Computed values

compound	space group	system	method	remark	result	lab value
Sr4Al5La	P4/mmm	on the lattice of Sr4Mg5La	optB88-vdW	doubtful	DOS within ~0.2 eV of E_F 0.722 states/eV per atom	-
ordered Pd4Te0.5Se0.5	C2	biaxial ε_∥ = -1%, (001) plane	PET-MAD-S 1.6 (machine-learned potential)	-	atomic volume 16.0 A^3/atom	-
C6H23N3NiO7Se	P-1	-	hybrid DFT (HSE06)	-	calculated energy gap 4.29 eV	-
W2Ir4CuNi	P4/nmm	+1.5% biaxial strain in the (001) plane	DFT (PBEsol)	-	atomic volume 13.9 A^3/atom	-
UIrGa5	P4/mmm	-	DFT (PBEsol)	-	a 4.287 Å; c 6.644 Å; crystal density 10.59 g/cm³; average distance from each atom to its closest neighbor 2.642 Å	a = 4.317, c = 6.745 Å
C2H8CdI2N4Te2	P2_1/c	-	SG4	-	calculated lowest direct band-gap energy E_dir 2.370 eV	-
ordered K0.5Na0.5Sr0.5Ca0.5I3	R3	-2% [11-20] uniaxial strain	hybrid DFT (HSE06)	-	calculated energy gap 5.24 eV	-
CaGdPTe	R3m	-	hybrid DFT (HSE06)	-	atomic volume 27.8 A^3/atom	-
Hg3STe2	P1	-	r2SCAN+D4	doubtful: it includes the strain energy of another functional's geometry	relative energy taking the C2 atomic ordering with 38% unlike-species pairs as zero 4.406 meV atom⁻¹	-
Pb2ZnS2Se	Cmc21	on the lattice of Cd2ZnS2Se	DFT (r2SCAN)	doubtful	hole effective mass (harmonic mean over directions) 0.407 m0	-
BaMg2O7Si2	C2/c	+2% strain along the [100] axis, no transverse cell relaxation	r2SCAN+D3(BJ)-ATM+SOC	-	hole effective mass (harmonic mean over directions) 5.766 m0; E_strained − E_unstrained 1.638 meV atom⁻¹; σ_uniaxial (tensile > 0) 1.916 GPa	-
Fe5NiPt4	Pmmm	biaxial ε_∥ = +2.4%, (001) plane	DFT (PBEsol)	-	longest Ni–X distance (X = first-shell neighbor) 2.727 Å; lattice strain Δd/d_0 of the (001) planes -1.307 %	-
At2ClLa	R3m	-	rev-vdW-DF2	-	atomic volume 39.0 A^3/atom	-
AlAu2Y	Fm-3m	-	TM	-	DOS within ~0.2 eV of E_F 0.416 states/eV per atom	-
FeLa	Cmcm	constrained to the LaPd lattice	DFT (r2SCAN)	-	magnetic moment 0.94 μ_B/atom	-
Ga2S2Se3Zn2	P-3m1	-	DFT (LDA)	-	hole effective mass (harmonic mean over directions) 0.428 m0	-
Ru2Nb2C3	C2/m	+1% biaxial strain in the (010) plane	PET-OMat-S (machine-learned potential)	-	E_strained − E_unstrained 2.240 meV atom⁻¹; average in-plane normal stress (+ tensile, − compressive) 2.994 GPa	-
AlGaMgSSe2Te	P1	-	DFT (PBEsol)	-	a 6.698 Å; unit cell dimension b 8.240 Å; c 10.62 Å; crystal density 4.032 g/cm³; average distance from each atom to its closest neighbor 2.397 Å	-
Ga3Se2S	P3m1	+1.5% biaxial strain in the (0001) plane	TASK	-	calculated energy gap 1.82 eV	-
La2LuNi9	R-3m	-	DFT (r2SCAN)	-	DOS within ~0.4 eV of E_F 0.932 states/eV per atom	-
Ca3Ga3Si2SbO14	P321	-1.5% biaxial strain in the (0001) plane	DFT (r2SCAN)	-	effective mass of electrons 0.46 m0	-
HfPd2Se3Te3	P3m1	constrained to the PtPd2Te3Se3 lattice	WC	-	DOS within ~0.2 eV of E_F 0.506 states/eV per atom	-
AgBa6Mg	I4/mmm	-	hybrid DFT (HSE06)	-	elastic tensor component C33 17.36 GPa; elastic tensor component C44 8.70 GPa; VRH Poisson's ratio 0.217; polycrystalline longitudinal sound velocity 2.386 km s⁻¹; polycrystalline shear wave velocity 1.435 km s⁻¹; Debye temperature from elastic wave velocities 125.7 K	-
CoFe3Ta2	R-3m	++− spin pattern	PBEsol+SOC	-	DOS within ~0.2 eV of E_F 1.431 states/eV per atom; largest atomic spin magnetic moment 0.713 μ_B; maximum absolute local orbital moment 0.033 μ_B; energy difference E − E(ferromagnetic start) 41.02 meV per Fe atom	-